First-principles data

Q: What does DFT (PBEsol) give for Ag1 Cs2 Cu1 O2 [C2/m]?
A: The a is 10.76 Å, the length of lattice vector b is 5.804 Å, the lattice constant c is 5.234 Å, the theoretical density is 4.768 g/cc, the mean nearest-neighbour distance is 2.236 Å and the conventional unit cell angle β is 91.47 °.

Task: estimate the DFT (r2SCAN) result for rock-salt SnTe.
Answer: atomic volume 32.4 Å^3/atom
As measured, it has a volume of 31.45 Å³/atom (diffraction).

Task: estimate the DFT (PBE) result for Pt3 S1 Se7 Ti1 [Pm] (+2.4% uniaxial strain parallel to [010]).
Answer: electronic density of states near the Fermi level (within about 0.4 eV) 0.234 states/eV per atom

Q: What does DFT (PBE) give for S1 Se1 Sn1 [Cc] (+1.6% uniaxial strain parallel to [010])?
A: The electron band mass is 0.34 m₀.